Calculated properties

[r²SCAN] Hf3Si2 (hafnium silicide) (P4/mbm, #127), (100) surface plane, thickness t = 7.0 Å: density of states within about 0.2 eV of the Fermi level = 0.991 states/eV per atom
[HSE06] RuCo2Al (Fm-3m), (110) surface, 4.1 Å film: density of states within about 0.2 eV of the Fermi level = 0.566 states/eV per atom, spin polarisation near the Fermi level = -32.75 %, largest spin moment on one atom = 2.012 μB
[r²SCAN] Cu-Al compound Cu3Al4 (R3m, #160), (11-20) surface plane, thickness t = 4.1 Å (remark: doubtful: the cells may differ in a second way, such as a distortion that only some of them made, so their differences needn't come from the stated change): density of states within about 0.2 eV of the Fermi level = 0.383 states/eV per atom
[r²SCAN+SOC] Pt-Ag-Ga compound Pt2AgGa2 (P4/mbm, #127), (100) surface plane, thickness t = 11.1 Å: density of states within about 0.2 eV of the Fermi level = 0.285 states/eV per atom
[HSE06] Ba-Pd-Cu compound Ba3Pd2Cu2 (C2/m, #12), (010) surface plane, thickness t = 8.7 Å: density of states within about 0.2 eV of the Fermi level = 0.500 states/eV per atom
[HSE06] Sc3O (scandium oxide) (R-3c, #167), (10-10) surface plane, thickness t = 6.4 Å: density of states within about 0.2 eV of the Fermi level = 0.632 states/eV per atom
[r²SCAN] Co-Pd-Ni compound Co3Pd2Ni3 (R3m, #160), (11-20) surface plane, thickness t = 5.1 Å: density of states within about 0.2 eV of the Fermi level = 0.764 states/eV per atom, spin polarisation near the Fermi level = -62.01 %, largest spin moment on one atom = 2.137 μB
[rMS-RPBEl] Ir6Al2B (iridium aluminum boride) (Fm-3m, #225), (111) surface plane, thickness t = 9.1 Å: density of states within about 0.2 eV of the Fermi level = 0.892 states/eV per atom
[r²SCAN+rVV10] LaY5Al4 (P4/mmm), (101) surface, 10.5 Å film (remark: doubtful): density of states within about 0.2 eV of the Fermi level = 0.832 states/eV per atom
[r²SCAN+rVV10] FePbO3 (iron lead oxide) (R-3, #148), nanosheet, layer count 1: density of states within about 0.2 eV of the Fermi level = 0.217 states/eV per atom, spin polarisation near the Fermi level = 99.94 %, largest spin moment on one atom = 3.484 μB
[GAM] TaMo2N3 (P-31m), (10-10) surface, 12.9 Å film: density of states within about 0.2 eV of the Fermi level = 0.463 states/eV per atom
[rev-vdW-DF2] Ir-Rh-Zn-Ga compound IrRhZnGa (F-43m, #216), (110) surface plane, thickness t = 6.3 Å: density of states within about 0.2 eV of the Fermi level = 0.580 states/eV per atom
[LDA] WMo, (100) film, about 8 Å thick, with Nb for the outermost Mo: density of states within about 0.2 eV of the Fermi level = 0.932 states/eV per atom
[r²SCAN] SrPd4Si4 (strontium palladium silicide) (I4/m, #87), (100) surface plane, thickness t = 8.3 Å: density of states within about 0.2 eV of the Fermi level = 0.255 states/eV per atom
[PBEsol] Y2FeNiGe4 (yttrium iron nickel germanide) (Amm2, #38), (010) surface plane, thickness t = 4.1 Å: density of states within about 0.2 eV of the Fermi level = 0.631 states/eV per atom
[HSE06] Co-Pd-Ni compound Co3PdNi2 (P4/mmm, #123), (110) surface plane, thickness t = 3.5 Å (remark: doubtful: the cells may be in different spin or electronic states, so their differences needn't come from the stated change): density of states within about 0.2 eV of the Fermi level = 0.228 states/eV per atom, largest spin moment on one atom = 2.379 μB
[HSE06] CoPt (I41/amd) (remark: doubtful: the run may have ended in a false, metastable or unconverged electronic or spin state): density of states within about 0.2 eV of the Fermi level = 0.430 states/eV per atom, spin polarisation near the Fermi level = -47.53 %, largest spin moment on one atom = 2.232 μB [experimental value: CoPt (P4/mmm): ordered moment 1.7 μB (for Co, on a powder)]
[r²SCAN] Co-Ni-Cu compound CoNi2Cu (R-3m, #166), (11-20) surface plane, thickness t = 7.4 Å: density of states within about 0.2 eV of the Fermi level = 0.783 states/eV per atom, spin polarisation near the Fermi level = -59.69 %, largest spin moment on one atom = 2.115 μB
[HSE06] (001)-oriented AgTeF6 surface (Fm-3m, #225), thickness t = 8.6 Å: density of states within about 0.2 eV of the Fermi level = 0.285 states/eV per atom
[PBEsol] LaScSe2 (lanthanum scandium selenide), film with its surfaces parallel to the (11-20) planes, ca. 12 Å thick, in the ordered crystal's own setting, outermost La sites occupied by Y: density of states within about 0.2 eV of the Fermi level = 0.530 states/eV per atom
[PBEsol] Sc-Ti-Ir compound ScTi4Ir5 (P4/mmm, #123), (101) surface plane, thickness t = 8.7 Å (remark: doubtful): density of states within about 0.2 eV of the Fermi level = 0.749 states/eV per atom
[WC] RbCo3O6 (rubidium cobalt oxide) (C2/m, #12), (010) surface plane, thickness t = 16.8 Å: density of states within about 0.2 eV of the Fermi level = 0.580 states/eV per atom, spin polarisation near the Fermi level = -72.45 %, largest spin moment on one atom = 1.866 μB
[PBEsol] Sc5Ru4Rh (P4/mmm): density of states within about 0.2 eV of the Fermi level = 0.788 states/eV per atom, shear modulus (Hill average) = 60.24 GPa, Young's modulus (Hill average) = 160.1 GPa, elastic constant C11 = 263.9 GPa, elastic constant C12 = 105.6 GPa, elastic constant C13 = 98.78 GPa
[r²SCAN] Sc4Ir3 (R-3m), (0001) surface, 14.6 Å film: density of states within about 0.2 eV of the Fermi level = 0.579 states/eV per atom
[HSE06] NiCuAl2 (P4/mmm): density of states within about 0.2 eV of the Fermi level = 0.168 states/eV per atom, mean Fermi velocity = 12.74 10⁵ m/s
[r²SCAN+rVV10] SnGeTe3 (P-31m), sheet, 2 layers: density of states within about 0.2 eV of the Fermi level = 0.383 states/eV per atom
[optB88-vdW] Nb-Pt-Au compound NbPtAu (Cmcm, #63): density of states within about 0.2 eV of the Fermi level = 0.626 states/eV per atom
[r²SCAN] Zr3Rh2PdAl3 (P-62m): density of states within about 0.2 eV of the Fermi level = 0.442 states/eV per atom
[LDA] Ti-Pd compound TiPd, film with its surfaces parallel to the (100) planes, thickness ~11 Å, Ni replacing the outermost Pd atoms: density of states within about 0.2 eV of the Fermi level = 1.326 states/eV per atom
[BEEF-vdW] ZrCo4P2 (zirconium cobalt phosphide) (P42/mnm, #136), (001) surface plane, thickness t = 8.7 Å: density of states within about 0.2 eV of the Fermi level = 1.083 states/eV per atom, spin polarisation near the Fermi level = -35.05 %, largest spin moment on one atom = 1.093 μB
[r²SCAN] Ti-Ir-Sn compound Ti2Ir3Sn2 (R3m, #160): density of states within about 0.2 eV of the Fermi level = 1.040 states/eV per atom
[LDA] Ba-Sr-Ca compound BaSr4Ca8 (C2/m, #12), (100) surface plane, thickness t = 12.6 Å: density of states within about 0.2 eV of the Fermi level = 1.240 states/eV per atom